- galena (PbS) (Fm-3m): r2SCAN compression modulus 58 GPa [measured: bulk modulus = 52.9 GPa]
- BiIn4Au4Sb (P-3m1), superlattice with a 1 + 1 repeat: PET-MAD-S 1.6 (machine-learned potential) compression modulus 67 GPa
- Fe3W (Cmcm): EAM (force field) compression modulus 226 GPa
- MgCaSrH6 (P3m1), superlattice with a 1 + 1 repeat: PBEsol compression modulus 51 GPa
- Cu2Pt3 (R-3m): PBEsol compression modulus 238 GPa
- PdNiMgSrSi2 (P2/m), superlattice with a 1 + 1 repeat: SevenNet-0 (machine-learned potential) compression modulus 79 GPa
- Pd6SeS (Amm2), superlattice with a 1 + 1 repeat: PET-MAD-S 1.6 (machine-learned potential) compression modulus 109 GPa
- VHfTe4 (P-3m1), superlattice with a 2 + 2 repeat: rVV10 compression modulus 34 GPa
- HfSc3 (P2_1/m): PET-OMAD-S (machine-learned potential) compression modulus 57 GPa
- UCaSi4 (Pmma), superlattice with a 2 + 2 repeat: PET-OMat-S (machine-learned potential) (remark: not the ground state) compression modulus 83 GPa
- La4PTeSe2 (P2/m): MACE-MPA-0 (machine-learned potential) compression modulus 63 GPa
- Ga7MgCaSr (Pmm2), superlattice with a 1 + 1 repeat: PET-OMat-S (machine-learned potential) compression modulus 47 GPa
- Ga3In3As2Sb4 (C222), superlattice with a 1 + 1 repeat: PBEsol compression modulus 62 GPa
- Mo3NbTiTa (P2/m), superlattice with a 1 + 1 repeat: PET-MAD-S 1.6 (machine-learned potential) compression modulus 157 GPa
- SnInCo (P4/nbm), superlattice with a 2 + 2 repeat: r2SCAN compression modulus 96 GPa
- BiIn2CoLa (P4/mmm): vdW-DF compression modulus 50 GPa
- HfNbSeSTe2 (P3m1), 2 + 2 superlattice: rVV10 compression modulus 35 GPa
- CdZnSe2 (R3m), superlattice with a 2 + 2 repeat: PBEsol compression modulus 57 GPa
- CdPdPtSc (I-4m2): MACE-MPA-0 (machine-learned potential) compression modulus 126 GPa
- Co3MoNb2Ti2 (P4mm), superlattice with a 2 + 2 repeat: PET-OMat-S (machine-learned potential) compression modulus 169 GPa
- Ca2ZrSiO6 (P4/mmm), 1 + 1 superlattice: rigid-ion Morse (force field) compression modulus 196 GPa
- Mo2SiP (P2_1/c), superlattice with a 2 + 2 repeat: PET-OMAD-S (machine-learned potential) compression modulus 202 GPa
- rock-salt indium monoselenide (Fm-3m): LDA compression modulus 65 GPa [measured: bulk modulus = 51.2 GPa (rock-salt, high-pressure phase, extrapolated to zero pressure, powder XRD)]
- CuIrTi2Zr2 (Pmm2), superlattice with a 2 + 2 repeat: MACE-MPA-0 (machine-learned potential) compression modulus 128 GPa